Computed values

According to rev-vdW-DF2, VMo4S4Se6 in P3m1, No. 156 has a net magnetization of 0.0 μB/atom.

According to WC, Ba2RuFeSe6 in Fm-3m, No. 225 has a net magnetization of 0.5 μB/atom.

At the GGA-PBEsol level, TmCsTe2 in R-3m, No. 166 (using the TmTlTe2 cell parameters) shows a net magnetization of 0.4 μB/atom.

According to GGA-PBEsol, LaTiAl2O6 in P4/mmm, No. 123 (using the LaYAl2O6 cell parameters) has a net magnetization of 0.1 μB/atom.

At the r²SCAN level, MnCo2PtNi4 in P4/mmm, No. 123 shows a net magnetization of 1.3 μB/atom.

At the MS0 level, MnIrCoPb in F-43m, No. 216 shows a net magnetization of 1.3 μB/atom.

According to HSE, TiFe3Tl2 in P4/mmm (remark: doubtful) has a net magnetization of 1.2 μB/atom.

According to DFT-LDA, Ba2MnAl2O6 in R-3m, No. 166 has a net magnetization of 0.5 μB/atom.

According to GGA-PBEsol, Ca3FeNb2O9 in P-3m1, No. 164 (under an applied pressure of 3 GPa) (remark: doubtful: the run may have ended in a false, metastable or unconverged electronic or spin state) has a net magnetization of 0.3 μB/atom.

According to GGA-PBEsol, RhCoRu2Ni2 in Cm, No. 8 has a net magnetization of 0.3 μB/atom.

According to r²SCAN, NpS in Fm-3m, No. 225 has a net magnetization of 2.1 μB/atom.

In the lab, unstrained UAuSb2 (P4/nmm) shows a saturation moment per atom of 0.2 μB (1.9 K, spontaneous magnetization). According to HSEsol, UAuSb2 in P4/nmm (+3% biaxial strain in the (001) plane, other dimensions held) has a net magnetization of 0.0 μB/atom.

At the r²SCAN level, ZrMnPt2 in Pmmm (+0.5% biaxial strain in the (001) plane) (remark: not the ground state) shows a net magnetization of 0.0 μB/atom.

At the MS-PBEl level, MnAg7 in I4/mmm, No. 139 shows a net magnetization of 0.0 μB/atom.

According to PBEsol+SOC, CrIr7 in Fm-3m, No. 225 (under biaxial strain of -1.5% in the (111) plane) has a net magnetization of 0.1 μB/atom.

At the GGA-PBEsol level, FeSnNi6 in P4/mmm, No. 123 shows a net magnetization of 0.6 μB/atom.

According to r²SCAN, MnGa2PO8 in Cmmm, No. 65 has a net magnetization of 0.2 μB/atom.

At the DFT-LDA level, MnPtPdSi in F-43m, No. 216 (under an applied pressure of 4 GPa) shows a net magnetization of 1.0 μB/atom.

According to HSE, Co2PtCu in P4mm, No. 99 (using the Co2NiCu cell parameters) has a net magnetization of 1.0 μB/atom.

At the r²SCAN level, CoNiFe6 in Cmmm, No. 65 shows a net magnetization of 2.3 μB/atom.

According to r²SCAN, Co3RuAg6Cu6 in Pm, No. 6 (+0.5% strain applied along the [100] axis) has a net magnetization of 0.4 μB/atom.

According to GGA-PBEsol, Pt5Ni4Ag in P4/mmm, No. 123 has a net magnetization of 0.4 μB/atom.

According to r²SCAN, Na2NiCrF7 in Imma, No. 74 has a net magnetization of 0.5 μB/atom.

At the GGA-PBEsol level, RuZrVN2 in R3m, No. 160 shows a net magnetization of 0.0 μB/atom.